quaternary Heusler TiFeCoAl: theory against experiment

Lattice constant a. Calculations give 5.736 Å with PBEsol and 5.761 Å with r2SCAN. In the lab it is 5.851 Å (Y structure, powder, 300 K, XRD Rietveld refinement) and 5.851 Å (powder, room-temperature XRD refinement).